In the lab, MnCo2Ge (Fm-3m) shows a band gap of 0 eV (L21 Heusler, metallic, no gap). r2SCAN-L gives Heusler MnCo<sub>2</sub>Ge a theoretical energy band gap of 0.00 eV.

HISS predicts that alpha-yttrium dicarbide (+3.6% shear strain between [100] and [001]) has a D(E) averaged from about 0.2 eV below to about 0.2 eV above E<sub>F</sub> of 0.211 states/eV per atom, an average Fermi velocity of 10.82 10⁵ m/s, an energy relative to the unstrained structure of 1.269 meV/atom and a shear stress component of 0.825 GPa.

HSE06+D3 gives C<sub>6</sub>H<sub>14</sub>Se<sub>5</sub> [C2] (at 3 GPa) a theoretical lowest direct bandgap of 4.075 eV.

HSE06 predicts that CaIn<sub>2</sub>Te<sub>4</sub> [I422] (-3% biaxial strain in the (001) plane) has a strain component in the direction normal to (001) of 1.170 %.

r²SCAN gives Sc4InAl2N7 [R-3m] (at 4.5 GPa) a V/N of 10.5 Å³/atom.

GFN1-xTB (tight binding) predicts that Pb<sub>5</sub>Sn<sub>2</sub>Se<sub>7</sub> [Immm] (Immm order with 43% unlike pairs) (remark: without LO-TO splitting) has an ω<sub>max</sub>(Γ) of 198 cm^-1.

PBEsol predicts that NbCr4Mo2 [R-3m] (on the lattice of VCr4Mo2) has a theoretical energy band gap of 0.00 eV.

HSE06 predicts that InCu<sub>2</sub>SnBi [C2/m] has a D(E) averaged from about 0.2 eV below to about 0.2 eV above E<sub>F</sub> of 0.317 states/eV per atom.

rVV10 predicts that V<sub>2</sub>Sn<sub>3</sub>Se<sub>10</sub> [P-3m1] (at 2 GPa) has a D(E) averaged from about 0.4 eV below to about 0.4 eV above E<sub>F</sub> of 0.474 states/eV per atom, a DOS spin polarization near E<sub>F</sub> of 66.44 % and a maximum site-projected spin moment of 1.431 μ_B.

WC gives AgZn<sub>5</sub> [P-62m] a D(E) averaged from about 0.2 eV below to about 0.2 eV above E<sub>F</sub> of 0.163 states/eV per atom.

PBEsol predicts that LaSmBiO<sub>2</sub> [P4/mmm] has a D(E) averaged from about 0.2 eV below to about 0.2 eV above E<sub>F</sub> of 2.258 states/eV per atom, a DOS spin polarization near E<sub>F</sub> of 93.44 % and a maximum site-projected spin moment of 5.191 μ_B.

LDA gives Co<sub>7</sub>In [Fm-3m] (at 5 GPa) a magnetic moment of 1.16 μB per atom.